Computed values

Q: What does r2SCANh give for Cl2 F4 Sc1 V1 (P1)?
A: The mean atomic volume is 16.1 Å³ per atom.

Task: estimate the DFT-r2SCAN result for H2 La1 Pt2 (P6/mmm).
Answer: mean atomic volume 14.1 Å³ per atom

Task: estimate the DFT-r2SCAN result for B2 Ba2 O6 Pb1 (C2/m).
Answer: mean atomic volume 14.9 Å³ per atom

Q: What does r2SCAN+U give for Zn3Cr3O8 (R-3m)?
A: The mean atomic volume is 10.4 Å³ per atom.

Task: estimate the DFT-r2SCAN result for NaInSn2 (P212121).
Answer: mean atomic volume 30.0 Å³ per atom

Q: What does r2SCAN+U give for Fe1 O2 Sc1 (R3̄m)?
A: The mean atomic volume is 13.0 Å³ per atom.

Task: estimate the r2SCAN+U result for MgFe₂O₄ (magnesium ferrite) (Cmcm).
Answer: mean atomic volume 9.8 Å³ per atom
When MgFe2O4 (P4122) is measured, the volume is 9.98 Å³/atom (diffraction).

Q: What does r2SCAN+U+rVV10 give for LuCrF5 (C2/c)?
A: The mean atomic volume is 15.7 Å³ per atom.

Task: estimate the r2SCAN+rVV10 result for SrV₂O₆ (strontium metavanadate) (C2/m).
Answer: mean atomic volume 13.7 Å³ per atom
When SrV2O6 (Pnma) is measured, the volume is 12.49 Å³/atom (diffraction).

Q: What does DFT-r2SCAN give for SrAu2O2 (I41/amd)?
A: The mean atomic volume is 17.5 Å³ per atom.

Task: estimate the DFT-PBE result for La1 Ni1 Zn1 (Pnma).
Answer: mean atomic volume 20.0 Å³ per atom

Task: estimate the DFT-r2SCAN result for Rh5Ir4B (P-6m2).
Answer: mean atomic volume 13.3 Å³ per atom